DFT results

tetragonal MnAg3 [I4/mmm, no. 139] by r2SCAN (remark: not the ground state; without LO-TO splitting) => top zone-centre optical mode 178 cm⁻¹
orthorhombic SrCaY4O8 [Amm2, no. 38], -1.2% biaxial strain parallel to (001) by HSE06 => calculated minimum direct band gap 4.655 eV
rhombohedral Al6Si5 [R-3c, no. 167], under uniaxial strain of +2% in the [0001] direction by QSGW => calculated minimum direct band gap 1.224 eV
In5Al3As4Sb4 [R3m] by r2SCAN+D3(BJ)-ATM+SOC => ΔHf -0.30 eV atom⁻¹
permingeatite (Cu3SbSe4) by PET-OMAD-S (machine-learned potential) => volume per atom 22.1 Å3/atom; vs measured: volume 22.59 Å³/atom (diffraction)
monoclinic In2GaTeSe2 [Cm, no. 8], under uniaxial strain of -1% in the [100] direction by r2SCAN+D3(BJ) => volume per atom 29.8 Å3/atom
orthorhombic LaCoAl4 [Cmcm, no. 63] by PET-OMat-S (machine-learned potential) => volume per atom 18.6 Å3/atom; vs measured: LaCoAl4 (Pmma): volume 18.40 Å³/atom (diffraction)
orthorhombic YZn2Al [Cmcm, no. 63] by r2SCAN => ΔHf -0.46 eV atom⁻¹
monoclinic Pt16BiP [C2/m, no. 12] by PBEsol => θD from elastic constants 185.9 K
trigonal RuSn4 [P3121, no. 152] by PBEsol => volume per atom 22.6 Å3/atom
monoclinic Cu2Ga2S3Te [C2, no. 5] by PBEsol => transverse elastic wave velocity in the polycrystal 2.582 km s⁻¹, θD from elastic constants 315.6 K
K4Li2AlGaP4 [I222], at 2 GPa by HSE06 => maximum distance from Ga to its first-shell neighbors 2.420 Å, (V − V0)/V0 -5.546 %
orthorhombic CdSnSSe [Pmm2, no. 25] by LDA => density of states N(E) averaged over approximately EF ± 0.2 eV 0.249 states/eV per atom
SbTeSe3 [P21/m], at 1.5 GPa by HSE06 (remark: doubtful: the cell's symmetry or starting geometry may have kept it from a lower structure) => density of states N(E) averaged over approximately EF ± 0.2 eV 0.310 states/eV per atom
rhombohedral CsICl6 [R-3, no. 148], -4.5% biaxial strain parallel to (0001) by PBEsol+D3(BJ) => median photon energy of the optical transitions 4.438 eV, E_strained − E_unstrained 16.62 meV/atom, mean in-plane stress σ∥ (positive = tensile) -2.347 GPa, hole conductivity effective mass (directional harmonic mean) 1.289 m_e
Ba2SnTiO6 [Fm-3m], -3% uniaxial strain along [110] by rigid-ion Morse (force field) => volume per atom 13.2 Å3/atom
tetragonal TiNi2Ga [P4/mmm, no. 123] by BEEF-vdW => lowest q = 0 optical phonon frequency ν_opt (minus sign if imaginary) 140.2 cm⁻¹
tetragonal TiRuAl5 [P4/mmm, no. 123], -3% biaxial strain parallel to (001) by HSE06 => calculated band gap 0.00 eV
tetragonal BaRu2SnO6 [P4/mmm, no. 123] by HSE06 => total magnetic moment per atom 0.40 μB per atom
orthorhombic YbI2 [Pnnm, no. 58], shear strain of +1.8% between the [001] and [100] directions by PBEsol => median photon energy of the optical transitions 6.498 eV, E_strained − E_unstrained 0.291 meV/atom, shear stress σs 0.135 GPa
trigonal Mg2GeS4 [P-3m1, no. 164], lattice fixed to that of Mg2SiS4 by r2SCAN => calculated minimum direct band gap 2.236 eV
spinel ZnGa2O4 by HSE06 => calculated minimum direct band gap 4.550 eV, hole conductivity effective mass (directional harmonic mean) 1.488 m_e
trigonal Ce2HfO6 [P-3m1, no. 164], under uniaxial strain of -2% in the [0001] direction by r2SCAN => strain averaged over the two transverse directions 0.730 %
tetragonal CaZr2Mo [P4/mmm, no. 123] by AM05 => density of states N(E) averaged over approximately EF ± 0.2 eV 0.968 states/eV per atom, average Fermi velocity 2.458 10⁵ m/s